First-principles data

compound  space group  case  functional  remark  result  experiment
Pt5Er  #191  -1.6% uniaxial strain along [11-20]  GGA-PBEsol  -  c lattice constant 4.405 Å; crystallographic density Dx 17.97 g/cm³; average nearest-neighbour interatomic distance 2.702 Å; shortest bond length from Er to its first coordination sphere 3.018 Å; longest Er bond length in the first coordination shell 3.442 Å; mean transverse strain ε_trans 0.468 %  -
YAg4In  F-43m  -  r²SCAN  doubtful  N(E) within ~0.2 eV of EF 0.056 states/eV per atom  -
NiPt2Ge2  #38  +1% uniaxial strain along [100]  r²SCAN  -  N(E) within ~0.2 eV of EF 0.411 states/eV per atom  -
GaAlO3  R3m  -  TASK  -  theoretical energy band gap 4.7 eV  GaAlO3 (alloy, R-3c): band gap 6.45 eV (film, XPS energy-loss onset)
Hg6Si2O7  C2/m  +1.6% uniaxial strain along [100], other dimensions held  PBE+D3(BJ)  -  average nearest-neighbour interatomic distance 1.875 Å; shortest bond length from Si to its first coordination sphere 1.644 Å; longest Si bond length in the first coordination shell 1.664 Å  -
NbWS2Te2  -  2D form  GGA-PBEsol  -  a-axis length 3.410 Å; cell parameter along the b axis 5.920 Å; average nearest-neighbour interatomic distance 2.515 Å; distance between the outermost atomic planes 3.378 Å  -
Co6PdNi  Pm  -  GGA-PBEsol  -  volume per atom 11 Å^3/atom  -
Al12AgNiRh2  #139  -  GGA-PBEsol  -  theoretical energy band gap 0.0 eV  -
Co2Mn2N  #65  -  MACE-MPA-0 (machine-learned potential)  -  formation energy per atom -0.1 eV/atom  -
SnTe (stannous telluride)  #62  -  rev-vdW-DF2  -  volume per atom 32 Å^3/atom  SnTe (Fm-3m): volume 31.55 Å³/atom (diffraction)
Ni2NbHf  #123  -  GGA-PBEsol  -  average band velocity magnitude at EF 3.135 10⁵ m/s  -
Sc3GaO6  #146  -  PET-OMAD-S (machine-learned potential)  -  volume per atom 11 Å^3/atom  -
Zn5MgSTe5  #156  -  TASK  -  theoretical Eg (direct) 1.890 eV  -
Ag9Pd5  P3m1  on the lattice of Ag9In5  GGA-PBEsol  -  average nearest-neighbour interatomic distance 2.764 Å; d_avg (Pd site to first-shell neighbours) 2.798 Å  -
GaAl2BP4  Pm  -1% biaxial strain in the (001) plane  GGA-PBE  -  strain-induced change in total energy 1.927 meV/atom; average in-plane normal stress (+ tensile, − compressive) -1.642 GPa  -
GeSi3O8  Cmmm  +3% biaxial strain in the (001) plane, other dimensions held  GGA-PBE  -  conduction-band effective mass 0.37 m_e  -